Calculated properties

Calculations on Cu2BeGeS4 (C2) with hybrid DFT (HSE06) yield a computed electronic band gap of 2.2 eV.

Calculations on Al2B4As3PSb2 (Cm) with DFT (LDA) yield a computed electronic band gap of 0.5 eV.

With rSCAN, we obtain for V7Pd (Im-3m) a computed electronic band gap of 0.0 eV.

With HISS, we obtain for NiRb2Cl5 (100) (I4mm) (14.1 Å thin film) a computed electronic band gap of 2.0 eV.

With DFT-PBEsol, we obtain for Y3CBi (10-10) (P63/mmc) (5.8 Å thin film) a computed electronic band gap of 0.0 eV.

Calculations on SnAgMg (110) (F-43m) (18.2 Å thin film) with DFT-PBEsol yield a computed electronic band gap of 0.0 eV.

Calculations on the (100) surface of PtB (I4/mmm) (7.6 Å film) with HISS+SOC yield a computed electronic band gap of 0.0 eV.

With hybrid DFT (HSE06), we obtain for Zr3HfSiC2 (Cmcm) a computed electronic band gap of 0.0 eV.

With DFT-PBEsol, we obtain for SnRhTe (001) (P21/c) (12.0 Å thin film) a computed electronic band gap of 0.0 eV.

Calculations on the (010) surface of MoSi3C4 (Cm) (6.1 Å film) with DFT (r2SCAN) yield a computed electronic band gap of 0.0 eV.

Calculations on TlAsTe2 (R-3m) with hybrid DFT (HSE06) yield a computed electronic band gap of 0.5 eV. Measurements on TlAsTe2 (amorphous) find an optical gap of 0.62 eV (300 K).

Calculations on CdHgZn6Se8 (Cm) with HSEsol yield a computed electronic band gap of 1.4 eV.

Calculations on NiY2Ge (010) (P21/m) (4.1 Å thin film) with hybrid DFT (HSE06) yield a computed electronic band gap of 0.3 eV.

Calculations on AgCaBa4 (110) (P4/mmm) (5.8 Å thin film) with HISS yield a computed electronic band gap of 0.0 eV.

Calculations on Ni (0001) (R-3m) (12.0 Å thin film) with DFT (r2SCAN) yield a computed electronic band gap of 0.0 eV. As measured, bulk Ni (phase not stated) has a band gap of 0 eV (a metal, no gap).

With hybrid DFT (HSE06), we obtain for a thin (100)-oriented layer of Ru2TaGe (slab thickness of about 8 Å, indexed in the ordered cell, Ru atoms nearest the surface replaced with Os) a computed electronic band gap of 0.0 eV.

Calculations on Cu4SrBa3O8 (Cm) with DFT (r2SCAN) yield a computed electronic band gap of 0.0 eV.

With optB88-vdW, we obtain for RhIrCs4Br10 (I4/mmm) a computed electronic band gap of 0.0 eV.

With hybrid DFT (HSE06), we obtain for HfIn2SiO7 (010) (Cm) (8.8 Å thin film) a computed electronic band gap of 4.3 eV.

Calculations on YMg5 (101) (P4/mmm) (10.0 Å thin film) with TM yield a computed electronic band gap of 0.0 eV.

With HISS, we obtain for the (100) surface of Rb2CdSnTe4 (I-42m) (8.8 Å film) a computed electronic band gap of 2.4 eV.

With r2SCAN+SOC, we obtain for GaIn2La3 (10-10) (P-3m1) (9.4 Å thin film) a computed electronic band gap of 0.0 eV.

Calculations on a thin (001)-oriented layer of Nb2Ta8Zr (slab thickness of about 7 Å, indexed in the ordered cell, Ta atoms nearest the surface replaced with V) with hybrid DFT (HSE06) yield a computed electronic band gap of 0.0 eV.

Calculations on AuNi4Sc (F-43m) with hybrid DFT (HSE06) yield a computed electronic band gap of 0.0 eV.

With hybrid DFT (HSE06), we obtain for Ni2Nb (001) (I4/mmm) (7.8 Å thin film) a computed electronic band gap of 0.0 eV.

Calculations on SnKH (100) (Ama2) (11.7 Å thin film) with hybrid DFT (HSE06) yield a computed electronic band gap of 0.4 eV.

Calculations on Ni4Ir4Zr3Hf (Cm) with hybrid DFT (HSE06) yield a computed electronic band gap of 0.0 eV.

Calculations on a sheet of Pt2SSe2Te (P21) (1 layer) with HSE12+SOC yield a computed electronic band gap of 2.6 eV.

With HISS, we obtain for MnO2 (I4/m) (remark: not the ground state) a computed electronic band gap of 3.7 eV. In experiments on MnO2 (I4/m), the band gap is 1.3 eV (α).

Calculations on rock-salt VN (Fm-3m) with PBEsol+DMFT yield a computed electronic band gap of 0.0 eV. Experimentally, it has a band gap of 0 eV (NaCl type, a metal, no gap).

Calculations on CrTaN (P31m) with HISS yield a computed electronic band gap of 0.0 eV.

Calculations on InNaO2 (R-3m) with HSEsol yield a computed electronic band gap of 3.4 eV. Experimentally, it has a band gap of 3.85 eV (powder, diffuse reflectance).